Calculated properties

At the HSE level, cubic ordered BaTe₀.₇₅Se₀.₂₅ (Pm3̄m) (lattice fixed to that of Ba₄PoTe₃) shows a computed bandgap of 2.51 eV.
At the HISS level, rhombohedral ordered Sn₀.₂₅Ge₀.₇₅O₂ (R3̄) (remark: doubtful: the cell and its end members may not have kept one structure) shows a mixing enthalpy with respect to Pa3̄ SnO₂ and Pa3̄ GeO₂ of -10.40 meV atom⁻¹.
According to GGA-PBEsol, BaTaNbO6 (Cm) (+1.5% uniaxial strain along [001]) has a mean atomic volume of 15.6 Å^3/atom.
At the GGA-PBEsol level, tetragonal Hf₂TaC₂N (I4mm) shows a room-temperature resistivity of 16.9 μΩ-cm.
At the GGA-PBEsol level, monoclinic ZnIn₂SeS₃ (Cm) shows a computed lowest direct bandgap of 1.185 eV.
At the MACE-MPA-0 (machine-learned potential) level, BaBiPO6 (P312) shows a softest optical mode frequency at q = 0 (negative if unstable) of 80.35 cm^-1.
At the vdW-DF-cx level, orthorhombic ordered Al₁.₅Ga₀.₅NAs (Amm2) (remark: doubtful: it includes the strain energy of another functional's geometry) shows a heat of formation of -0.52 eV atom⁻¹.
According to DFT-LDA, CaO (burnt lime) has a computed lowest direct bandgap of 3.808 eV. Measurements on CaO (Fm-3m) find a smallest direct gap of 7.08 eV (assigned to Γ though others put the least direct gap at X, at an unstated temperature).